At the DFT-PBE level, monoclinic AlGaO3 [C2/m] shows a computed energy band gap of 3.07 eV. In the lab, AlGaO3 (alloy, R-3c) shows a band gap of 6.45 eV (film, XPS energy-loss onset). At the DFT-PBE level, a (11-20) slab of trigonal ordered GaAs₀.₅Sb₀.₅ [P3m1] (t_film = 8.4 Å) shows an ionisation energy of 4.92 eV. According to PET-OMat-S (machine-learned potential), the neutral Cl self-interstitial (Clᵢ) in rock salt CsCl (32-atom cell, Cs-rich growth conditions) has a formation energy of 3.90 eV. According to DFT-PBE, a (10-10) film of Hf (about 11 Å thick) has a work function φ of 3.87 eV. According to DFT (LDA), the (010) surface of InGa3AsPSb2 [Cm] (6.3 Å film) has an electron affinity of 4.81 eV. At the DFT-PBE level, Ag3NbS4 [P-43m] shows a B_0 of 23 GPa. According to DFT-r2SCAN, a neutral vacant Ti site (Va_Ti) in normal spinel Mg₂TiO₄ [Fd-3m] (28-atom supercell) has a net spin magnetization integrated over the cell of 0.000 μ_B and a highest spin magnetic moment among all atomic sites of 0.000 μ_B. At the PBE+D3(BJ) level, a sheet of Sb4SeTe5 [P2/m] (1 layer) shows an avg. NN distance r_NN of 2.993 Å, a thickness t measured between outermost atomic centres of 7.413 Å, a unit-cell parameter a of 4.197 Å and a lattice parameter b of 7.270 Å.